Computed values

crystal	symmetry	case	functional	remark	result	measured
MgZnCl4	-	sheet	HSE06+D3(BJ)	-	conduction band minimum below the vacuum level 2.88 eV	-
3R-Ta2CS2	R-3m	sheet, 2 layers	PBE+D3(BJ)	-	average nearest-neighbour interatomic distance 2.328 Å; geometric thickness (center to center of the outermost atoms) 14.01 Å; average interlayer spacing 8.388 Å	-
monoclinic Hf1 O1 S3 Sn1	Cm, No. 8	-	r2SCAN meta-GGA	-	mass density 5.431 g cm⁻³; average nearest-neighbour interatomic distance 2.236 Å; cell parameter a 8.112 Å; b 8.478 Å; lattice constant c 7.304 Å; conventional unit-cell parameter β 94.61 degrees	-
hcp Au	P63/mmc	-	DFT-LDA	-	mean carrier speed at the Fermi energy 15.34 10⁵ m/s	-
trigonal Al1 Ga1 In1 P3	P3m1, No. 156	-	DFT (PBE)	doubtful: it includes the strain energy of another functional's geometry	ΔHf -0.41 eV atom⁻¹	-
monoclinic Ag1 Al1 Cl4	C2/m, No. 12	two-dimensional crystal, number of layers: 2	HSE06@PBE	-	E_vac − E_VBM 7.66 eV	-
monoclinic S1 Se1 Sn1	Cm, No. 8	Br substitutional on Se (BrSe) (site 4 of 4), 1 in every 8 substituted	rev-vdW-DF2	-	computed largest gap near EF 0.480 eV; computed HOMO-LUMO gap 0.000 eV	S1 Se1 Sn1 (alloy, P-3m1): band gap 1.59 eV (nanostructure, diffuse reflectance)
hexagonal Ag3 Au1(0001) surface	P6_3/mmc, No. 194	4.7-Å-thick slab	DFT (PBEsol)	-	surface formation energy 0.97 J/m²	-
SnGeCSi5	Cm	-	MACE-MPA-0 (machine-learned potential)	doubtful: it relaxed to a cell whose proportions differ from the given one's by over 8%	atomic volume 19.2 Å³/atom	-
hexagonal ordered InTe0.5Se0.5	P6_3mc, No. 186	two-dimensional crystal, number of layers: 3	r2SCAN+D3(BJ)	doubtful	conduction band minimum below the vacuum level 4.15 eV	-
rhombohedral Cd1 Cl2	R-3m, No. 166	two-dimensional crystal, number of layers: 2	DFT-LDA	-	E_vac − E_VBM 8.24 eV	-
trigonal ordered MoS0.5Se1.5	P3m1, No. 156	neutral S self-interstitial (S_i), pure-element reservoirs, 24-atom supercell	rev-vdW-DF2	-	E_f 2.14 eV	-
Ga4Sb3As	P-43m	-	DFT (PBEsol)	-	longitudinal sound speed in the polycrystalline material 4.220 km s⁻¹; speed of sound (shear waves, polycrystal) 2.430 km s⁻¹; θD^el 267.8 K	-
LiAlO2	P4/mmm	-	PBE+D3	-	computed energy band gap 3.79 eV	-
half-Heusler TiCoAs	F-43m	-	r2SCAN+rVV10	-	atomic volume 14.3 Å³/atom	-
Nb2AsP	Imm2	(010) surface, 8.6 Å film	DFT (PBEsol)	-	WF 4.62 eV	-
wurtzite MgO	-	-	DFT-LDA	-	computed min. direct gap 3.388 eV	MgO (magnesia, Fm-3m): band gap 7.8 eV
ordered Sn0.5Ge0.5Se2	-	two-dimensional crystal	MACE-MPA-0 (machine-learned potential)	-	ΔHf -0.23 eV atom⁻¹	-
trigonal Ge2 In1 Sb1 Te5	P3m1, No. 156	neutral vacant Sb site (VSb), pure-element reservoirs, 36-atom supercell	r2SCAN meta-GGA	doubtful: it includes the strain energy of another functional's geometry	E_f -0.12 eV	-
trigonal Al2 As3 In1	P3m1, No. 156	neutral Li interstitial (Li_i), 24 atoms/cell	PBE+rVV10L	-	computed largest gap near EF 1.088 eV; computed HOMO-LUMO gap 0.000 eV	-
tetragonal ordered Rb0.5Na0.5F(110) surface	P4/mmm, No. 123	13.2-Å-thick slab	HSE06@PBE	-	E_vac − E_VBM 7.26 eV	-
chalcopyrite CuGaS2	-	-	MACE-MPA-0 (machine-learned potential)	-	ΔHf -0.59 eV atom⁻¹	-
trigonal ordered CdS0.5Te0.5	P3m1, No. 156	-	DFT (PBE)	doubtful	arithmetic mean of the Voigt and Reuss shear moduli 13.46 GPa; Young's modulus (Voigt–Reuss–Hill average) 36.52 GPa; second-order elastic constant C11 60.36 GPa; second-order elastic constant C12 35.59 GPa; second-order elastic constant C13 29.11 GPa; second-order elastic constant C33 73.05 GPa	-
rhombohedral ordered AlP0.5As0.5(11-20) surface	R3m, No. 160	9.9-Å-thick slab	rSCAN	-	conduction band minimum below the vacuum level 4.68 eV	-
orthorhombic Ag2 Ge1 S3	Cmc2_1, No. 36	-	SevenNet-0 (machine-learned potential)	-	ΔHf -0.24 eV atom⁻¹	formation enthalpy -198 kJ/mol, or -0.342 eV/atom (298 K, EMF)
wurtzite ZnSe	-	neutral antisite Zn on the Se sublattice (ZnSe), 36-atom host supercell, Se-rich regime	DFT (PBE)	doubtful	E_f 5.55 eV	-
rhombohedral ordered Sn0.25Si0.75	R3m, No. 160	-	DFT (PBE)	-	atomic volume 24.0 Å³/atom	-
trigonal Te(0001) surface	-	21.8-Å-thick slab	DFT (PBE)	-	average nearest-neighbour interatomic distance 2.844 Å; slab thickness d between the centres of the outermost atoms 18.93 Å; minimum atomic pair distance r_min 2.749 Å	-
rock-salt ScN(110) surface	-	4.7-Å-thick slab	RPBE	-	WF 3.10 eV	-
monoclinic Al8 Ti3	C2/m, No. 12	-	DFT (PBE)	-	ΔHf -0.35 eV atom⁻¹	-
beta-Si3N4	-	neutral N self-interstitial (N_i), 28 atoms/cell	DFT (PBEsol)	doubtful	maximum spin magnetic moment on a single atom 0.252 μB	-
cubic C3 N1 Zr4	Pm-3m, No. 221	-	MACE-MPA-0 (machine-learned potential)	-	arithmetic mean of the Voigt and Reuss shear moduli 189.8 GPa; Young's modulus (Voigt–Reuss–Hill average) 461.0 GPa; mixing energy relative to ZrN and ZrC in the Fm-3m structure -34.45 meV atom⁻¹	-